Simulation summary

Within SCAN, Cs2PdC2 in P-3m1 is found to have a calculated minimum direct band gap of 1.869 eV.
Measurements on OsAs2 (Pnnm) find an optical gap of 0.9 eV (298 K, diffuse reflectance). Within LDA, omeiite (OsAs2) in Pnnm is found to have a calculated energy band gap of 0.60 eV.
ordered Nb0.25Ta0.75 in No. 123 (in the unit cell of NbMo3) was studied in r2SCAN, where its calculated energy band gap equals 0.00 eV.
Within GLLB-SC, BAlN2 in R3m is found to have a calculated minimum direct band gap of 6.220 eV.
Within PBEsol, ordered Sc0.5Al0.5N in No. 160 (uniaxially strained by -0.8% along [1-100]) is found to have a V/N of 12.3 A^3/atom.
NaTaP2 in No. 166 was studied in BLYP (remark: doubtful: it includes the strain energy of another functional's geometry), where its formation energy equals -0.56 eV per atom.
When unstrained Pt (Fm-3m) is measured, the volume is 15.08 Å³/atom (diffraction). Pt in Fm-3m (+2.4% biaxial strain in the (001) plane) was studied in PBE, where its V/N equals 15.9 A^3/atom.
B2 ScCd in Pm-3m was studied in PBEsol, where its electrical resistivity at 300 K equals 22.2 micro-ohm cm.
alpha-MgH2 was studied in PBEsol (remark: without LO-TO splitting), where its highest Γ-point phonon frequency equals 1485 cm⁻¹.
When TiN (Fm-3m) is measured, the shear modulus is 192 GPa (cubic), the Young's modulus is 345 GPa, the C11 is 625 GPa (cubic), the C12 is 165 GPa (cubic) and the C44 is 163 GPa (cubic). Within PBEsol, TiN is found to have an electronic DOS in a window of about ±0.4 eV centered on the Fermi energy of 0.398 states/eV per atom, an arithmetic mean of the Voigt and Reuss shear moduli of 187.8 GPa, a Hill Young's modulus E_H of 466.1 GPa, a c11 of 606.5 GPa, a c12 of 146.6 GPa and a c44 of 163.9 GPa.
TiSnS4 in No. 82 was studied in PBEsol (remark: doubtful), where its orientationally averaged electronic relative permittivity ε_r,∞ equals 7.318 and its mean long-wavelength refractive index equals 2.705.
cubic Li3Sb ((001)-plane biaxial strain: +1.6%) was studied in r2SCAN, where its orientationally averaged effective hole mass (harmonic average) equals 0.297 m_0, its strain energy equals 1.511 meV/atom and its mean in-plane stress (negative in compression) equals 0.771 GPa.
Within r2SCAN, B2 MgAg in No. 221 (+4.5% equibiaxial strain in (001), other strain components zero) (remark: without LO-TO splitting) is found to have a highest Γ-point phonon frequency of 172 cm⁻¹.
In experiments on Y2C (R-3m), the band gap is 0 eV (metallic, no gap). Within PBE, Y2C in No. 166 is found to have a calculated energy band gap of 0.00 eV.
ordered Ge0.75Si0.25 in No. 156 ((0001)-plane biaxial strain: -1.5%) was studied in PBEsol, where its arithmetic mean of the Voigt and Reuss shear moduli equals 54.29 GPa, its Hill Young's modulus E_H equals 133.9 GPa, its c11 equals 168.9 GPa, its c12 equals 50.81 GPa, its c13 equals 31.56 GPa and its c33 equals 186.5 GPa.
Within PBEsol, alpha-Ti in P63/mmc (+1.5% biaxial strain in the (0001) plane) is found to have an ε_zz (z normal to the (0001) plane) of -1.265 %.
As measured, CdSe (P63mc) has a volume of 28.05 Å³/atom (diffraction). Within PBEsol, zinc-blende CdSe is found to have a V/N of 28.2 A^3/atom.
Within PBEsol, GaB3As4 in No. 215 is found to have a compression modulus of 115 GPa.
HgZnSTe in No. 160 was studied in r2SCAN, where its formation energy equals -0.43 eV per atom.
Within r2SCAN, cristobalite-type BPO4 (+3% equibiaxial strain in (100), other strain components zero) is found to have an avg. NN distance r_NN of 1.481 Å.
Measurements on unstrained BeTe (F-43m) find a band gap of 2.8 eV. zinc-blende BeTe ((001)-plane biaxial strain: +1.5%) was studied in PBE, where its calculated energy band gap equals 1.74 eV.
Experiment gives unstrained TaV2 (Fd-3m) a volume of 15.29 Å³/atom (diffraction). Within PET-OMAD-S (machine-learned potential), C15 TaV2 in Fd-3m (+2% biaxial strain in the (001) plane) is found to have a V/N of 14.8 A^3/atom.
Measurements on Cs2AgBiCl6 (Fm-3m) find a volume of 31.43 Å³/atom (293 K, diffraction). Cs2AgBiCl6 double perovskite in Fm-3m was studied in SCAN, where its V/N equals 31.2 A^3/atom.
half-Heusler VCoSn was studied in PBEsol, where its conduction-band effective mass equals 0.40 m_0.